DFT results

r²SCAN+U predicts that FeSbOF₆ [No. 5] has a density of 3.82 g cm⁻³.
r²SCAN predicts that TiCuAl [No. 63] has a volume per atom of 14.4 A^3/atom.
r²SCAN+rVV10 predicts that Lu2Cd3S6 [C2/m] has a net spin moment of 0.00 μ_B/atom.
PBE gives Ca2EuNi3Si3 [P-62m] a maximum on-site magnetic moment of 6.62 Bohr magnetons, a Js of 0.00 T, an abs(P(EF)) of 0.0 % and a lowest energy among non-FM spin configurations, referenced to FM of -7 meV per magnetic atom.
r²SCAN+rVV10 predicts that RaAl₂Se₄ [No. 97] has a volume per atom of 29.8 A^3/atom.
HSE06 predicts that La2AlAs [Cmcm] has a calculated E_gap of 0.00 eV.
a learned potential, Reuss's bound at 300 K, on a structure that the potential relaxed and DFT didn't predicts that Cs₄Sb₂S₅ [No. 5] has a Reuss-averaged bulk modulus BR at 300 K (ML potential) of 13.7 GPa.
an independent-particle absorption spectrum (r²SCAN, shifted to HSE06's gap) predicts that Na₃Lu₅Au₂O₁₀ [No. 166] (gap: HSE06, wavelength: 589, thickness: 500) has a calculated energy of the absorption threshold above the fundamental gap of 0.00 eV, a polarization anisotropy of the absorption onset of 1.13 eV, an α at λ = 589 nm of 0.00 per μm, a theoretical maximum solar cell efficiency for a film 500 nm thick of 0.6 %, a refractive index at a wavelength of 589 nm of 2.17 and a double refraction for 589 nm light of 0.189.
r²SCAN gives Mg₂Ni₆B [No. 225] a volume per atom of 11.2 A^3/atom.
r²SCAN gives CdTa₂O₆ (cadmium metatantalate) [No. 136] a density of 8.48 g cm⁻³, an energy relative to the most stable decomposition products of 21 meV atom⁻¹ and a cohesive energy (E_coh) of 6.51 eV/atom.
r²SCAN predicts that LuBi(BO₃)₂ [No. 2] has a volume per atom of 12.1 A^3/atom.
r²SCAN gives HfCrC [No. 129] a maximum on-site magnetic moment of 2.14 Bohr magnetons, a Js of 0.00 T, an abs(P(EF)) of 0.0 % and a lowest energy among non-FM spin configurations, referenced to FM of -277.4 meV per magnetic atom.
r²SCAN gives β-quartz silica a volume per atom of 13.7 A^3/atom. Measurements on it find a volume of 13.23 Å³/atom (diffraction).
r²SCAN predicts that Ca₂SiO₃(OH)₂ [No. 61] has a net spin moment of 0.00 μ_B/atom.
r²SCAN gives CaMnSn [No. 189] an E_f of -0.48 eV/atom.
r²SCAN predicts that K2SnSe3 [C2/m] has an E_f of -1.04 eV/atom.